First-principles data

RPBE predicts that D019 ZrNi3 (space group P63/mmc) (compare: elements) has a volume V from the Hammer–Hansen–Nørskov functional (RPBE) of 13.52 Å3/atom and a RPBE formation energy of -0.462 eV per atom. In the lab, it shows a volume of 13.13 Å³/atom (diffraction).